First-principles data

Compound; Symmetry; experiment; Theory; Result
Dy2Sc2S5; #12; -; r²SCAN; energy of formation -2.27 eV per atom
CaBeAl2Si; #107; -; r²SCAN; resistivity at 300 K of a square wire 8 nm wide in r2SCAN 40.4 μΩ cm
Tl2HfCl6; #225; density 5.25 g/cm³; r²SCAN; "density 5.24 g/cm³; energy above competing phases -91 meV/atom; cohesive energy 3.82 eV/atom"
SnF3; #148; -; r²SCAN; "highest vibration at Γ, without the longitudinal shift 558 cm⁻¹; scattering efficiency of the strongest Raman line between 120 and 400 cm⁻¹ 44.1 10⁻⁹ per cm and steradian; scattering efficiency of all the Raman lines between 120 and 400 cm⁻¹, longitudinal ones aside 92.4 10⁻⁹ per cm and steradian; share of the strongest Raman line between 120 and 400 cm⁻¹ in the spectrum's area 6 %"
LuCI; #14; -; r2SCAN+rVV10; "plasmonic quality −ε1/ε2 at 633 nm 0.00; reflectance at 633 nm 30 %; contrast of the reflectance between polarisations at 633 nm 36 points; transmittance of daylight through a film 10 nm thick 81 %"
NaInO2; #166; -; the Bethe-Salpeter equation (on r2SCAN's bands); "binding energy of the lowest singlet exciton by the Bethe-Salpeter equation 0.349 eV; height of the first bright exciton above the lowest singlet 335 meV; height of the lowest singlet exciton above the lowest triplet 39.9 meV"
Rh2Te3; P6322; -; r²SCAN; "density 8.47 g/cm³; energy above competing phases 103 meV/atom; cohesive energy 3.88 eV/atom; states at Fermi level 0.62 per eV per atom"
cubic Laves phase LaRu2; -; -; r²SCAN; "spin polarisation of the current, negative for the minority spin -18 %; lowest plasma frequency of any direction 3.84 eV; highest plasma frequency of any direction 3.84 eV; resistivity times mean free path 13.3 10⁻¹⁶ Ω m²; resistivity times mean free path, along the best axis 13.3 10⁻¹⁶ Ω m²; resistivity times mean free path, along the worst axis 13.3 10⁻¹⁶ Ω m²"
KPaF6; R-3; -; r²SCAN; volume 15.9 Å³ per atom
Sr2PbO3; #8; -; r²SCAN; net moment 0.00 μB per atom
Rb2PdI6; #139; -; HSE06 with spin-orbit coupling; theoretical band gap 0.62 eV
hexagonal antiperovskite Ba3SbN; -; -; r2SCAN+rVV10; difference 1/ε∞ − 1/ε0 behind the cooling 0.0791
KLa4Ti3NbO15; P-3; -; r²SCAN; energy of formation -3.45 eV per atom
Ni2InSb; #187; -; PBEsol; "phonon-limited resistivity at 300 K along the best direction 5.59 μΩ cm; ratio of the highest to the lowest resistivity by direction 3.29; phonon-limited resistivity at 77 K by Ziman's formula 1.26 μΩ cm; rise of the phonon-limited resistivity with temperature at 300 K 0.356 % per K; Drude lifetime of the electrons at 300 K 16.7 fs; plasma energy in PBEsol 6.34 eV"
YAgS2; #113; -; r2SCAN+rVV10; net moment 0.00 μB per atom
HgTe2O5; #14; -; r2SCAN+rVV10; "density 6.86 g/cm³; energy above competing phases 58 meV/atom; cohesive energy 3.41 eV/atom"
CsTaN2; #122; CsTaN2 (Fd-3m): band gap 2.2 eV (powder, diffuse reflectance); HSE06; theoretical band gap 3.24 eV
Lu3Be2Si3H; #189; -; a learned potential, which relaxed it where DFT didn't; "volume, as a learned potential alone relaxes it 16.28 Å³ per atom; formation energy, as a learned potential alone relaxes it -0.526 eV per atom; energy above rivals, as a learned potential alone relaxes it 146 meV per atom"
SnS2; #194; SnS2 (CdI2 type, P-3m1): band gap 2.22 eV (single crystal, 300 K, indirect, allowed transitions, optical absorption); HSE06; theoretical band gap 2.25 eV
NpHS; #187; -; r²SCAN; "density 9.01 g/cm³; energy above competing phases -83 meV/atom; cohesive energy 4.79 eV/atom"
kalicinite (KHCO3); -; density 2.17 g/cm³ (kalicinite); r2SCAN+rVV10; "density 2.28 g/cm³; energy above competing phases -61 meV/atom; cohesive energy 4.92 eV/atom"
KScO2; R-3m; -; r²SCAN; volume 13.7 Å³ per atom
(20-21) PrPd6Si4 surface; #187; -; r²SCAN; surface energy 1.22 J/m²
ordered NbAs0.5P0.5; #187; -; PBEsol; resistivity at 300 K 23.3 μΩ cm